According to PBEsol, a Tc<sub>Re</sub> center in RbReO<sub>4</sub> (rubidium perrhenate) in C2/c (1 in 4) has a lattice parameter a of 8.298 Å, a length of lattice vector b of 13.01 Å, a c-axis lattice parameter of 5.868 Å, a doped-site bond distance d<sub>avg</sub>, averaged over the 4 nearest neighbours of 1.713 Å and a volumetric strain based on volume per atom of -0.410 %. At the PBE level, cubic tungsten trioxide shows a lattice parameter a of 3.826 Å, a crystal density of 6.873 g cm⁻³, an avg. NN distance r<sub>NN</sub> of 1.913 Å and an avg. distance from W to its 6 NNs of 1.913 Å. In experiments on it, a = 3.772 Å (powder). In experiments on WO3 (monoclinic, P21/c), the density is 7.2 g/cm³. At the PBE level, a film with its surfaces parallel to the (001) planes of AuCu<sub>5</sub> (about 13 Å thick ({111} on the underlying cubic axes)) shows a lattice parameter a of 2.711 Å, a length of lattice vector b of 4.535 Å, an avg. NN distance r<sub>NN</sub> of 2.579 Å and a thickness between the outermost atoms of 10.79 Å. According to PBE, Mo substituting for Nb in TaNbO5 in Pm (1 in 4) has a lattice parameter a of 3.877 Å, a length of lattice vector b of 3.875 Å, a c-axis lattice parameter of 6.826 Å, a doped-site bond distance d<sub>avg</sub>, averaged over the 6 nearest neighbours of 1.972 Å and a volumetric strain based on volume per atom of -0.388 %. At the PBEsol level, a Mg<sub>Al</sub> center (site 1 of 2) in ScGaAl<sub>2</sub>N<sub>4</sub> in P3m1 (1 in 8) shows a lattice parameter a of 3.241 Å, a c-axis lattice parameter of 10.34 Å, a doped-site bond distance d<sub>avg</sub>, averaged over the 4 nearest neighbours of 2.065 Å and a volumetric strain based on volume per atom of 1.326 %. According to PBE+D3(BJ), a Sb<sub>Sn</sub> center in 2H-tin disulfide (under -2.4% of biaxial strain in the (0001) plane, 1 in 9) has a lattice parameter a of 3.579 Å, a c-axis lattice parameter of 5.896 Å, a doped-site bond distance d<sub>avg</sub>, averaged over the 6 nearest neighbours of 2.601 Å and a volumetric strain based on volume per atom of -0.056 %. According to PBE+D3(BJ), As substituting for Se (next to 3 Nb) in NbMoSe4 in P-6m2 (25% As) has a lattice parameter a of 3.311 Å, a doped-site bond distance d<sub>avg</sub>, averaged over the 3 nearest neighbours of 2.644 Å and a volumetric strain based on volume per atom of -3.245 %. According to LDA, BiCuSeO in P4/nmm has a lattice parameter a of 3.853 Å, a c-axis lattice parameter of 8.812 Å, a crystal density of 9.328 g cm⁻³, an avg. NN distance r<sub>NN</sub> of 2.378 Å and a minimum atomic pair distance r<sub>min</sub> of 2.298 Å. In the lab, BiCuSeO (P4/nmm) shows a = 3.927, c = 8.926 Å (powder XRD) and a density of 8.9 g/cm³ (ZrCuSiAs type, 298 K, theoretical density from lattice parameters). At the PBE+D3(BJ) level, a C<sub>N</sub> center in Sc<sub>3</sub>NSe<sub>3</sub> in P-62m (25% C) shows a lattice parameter a of 6.652 Å, a c-axis lattice parameter of 3.559 Å, a doped-site bond distance d<sub>avg</sub>, averaged over the 3 nearest neighbours of 2.025 Å and a volumetric strain based on volume per atom of -0.141 %. At the PBE level, AgCuAu<sub>2</sub>Sn<sub>2</sub> in Cmcm shows a lattice parameter a of 13.54 Å, a length of lattice vector b of 5.940 Å, a c-axis lattice parameter of 5.953 Å, a crystal density of 11.13 g cm⁻³, an avg. NN distance r<sub>NN</sub> of 2.764 Å and an avg. distance from Cu to its 12 NNs of 2.905 Å. At the r²SCAN level, an Au<sub>Ni</sub> center in Co<sub>3</sub>Ni<sub>2</sub>Si<sub>10</sub> in R-3m (25% Au) shows a lattice parameter a of 3.778 Å, a c-axis lattice parameter of 47.66 Å, a doped-site bond distance d<sub>avg</sub>, averaged over the 8 nearest neighbours of 2.596 Å and a volumetric strain based on volume per atom of 3.610 %. At the PBEsol level, Ti<sub>2</sub>CO in R-3m shows a lattice parameter a of 3.005 Å and a c-axis lattice parameter of 15.02 Å.